Calculated properties

[r2SCAN] GeKY (Pnma, No. 62): cell volume per atom = 30.3 Å3/atom
[PBEsol] N2Ta2Zr (R-3m, No. 166): cell volume per atom = 12.6 Å3/atom
[r2SCAN] NbF3 (I4/m): cell volume per atom = 16.5 Å3/atom
[r2SCAN] HV (Cccm, No. 66): cell volume per atom = 8.3 Å3/atom
[r2SCAN] Ba2CO3Re (Immm, No. 71): cell volume per atom = 15.7 Å3/atom
[r2SCAN] HgCd2O3 (R-3m): cell volume per atom = 15.1 Å3/atom
[r²SCAN+rVV10] S6Sc2SrTi (C2/m, No. 12): cell volume per atom = 23.8 Å3/atom
[r2SCAN] BiCsMoSe5 (Pmna, No. 53): cell volume per atom = 44.0 Å3/atom
[r2SCAN] H12Li3Pt4 (Im-3m, No. 229): cell volume per atom = 8.9 Å3/atom
[r2SCAN] F6KNb (Fm-3m, No. 225): cell volume per atom = 23.6 Å3/atom; vs lab value: F6KNb (P-4c2): volume 16.85 Å³/atom (diffraction)
[r2SCAN] CdCu2GeS2Se2 (C2, No. 5): cell volume per atom = 21.4 Å3/atom
[r2SCAN] Ag5F12Li2 (P-1, No. 2): cell volume per atom = 13.1 Å3/atom
[r2SCAN] Ba2LuO5 (P-1, No. 2): cell volume per atom = 17.3 Å3/atom
[r2SCAN] ZnGeO2 (Pca21): cell volume per atom = 14.3 Å3/atom
[r2SCAN] NaNbO3 (Pbcm, No. 57): cell volume per atom = 14.2 Å3/atom; vs lab value: NaNbO3 (Pmmn): volume 12.11 Å³/atom (diffraction)
[HSE06] CaFeO3 (P21/c): cell volume per atom = 10.6 Å3/atom
[LAK] P2Rb2Si (Ibam, No. 72): cell volume per atom = 29.7 Å3/atom
[r2SCAN] Ca2O5Pd2 (P42/m, No. 84): cell volume per atom = 12.9 Å3/atom
[r2SCAN] BiGaZr5 (P-6, No. 174): cell volume per atom = 22.5 Å3/atom
[r²SCAN+U+rVV10] GeO7W2 (P-1, No. 2): cell volume per atom = 12.4 Å3/atom
[r²SCAN+U] Fe3NaO9Pt2 (P63/mcm, No. 193): cell volume per atom = 11.1 Å3/atom
[HSE06] Cu3GaIr6Pt2S16 (I-42m, No. 121): cell volume per atom = 17.5 Å3/atom
[r2SCAN] Ba3RhSe5 (P21/c, No. 14): cell volume per atom = 31.3 Å3/atom
[r²SCAN+U] CdNi3O8Xe (R-3m, No. 166): cell volume per atom = 14.3 Å3/atom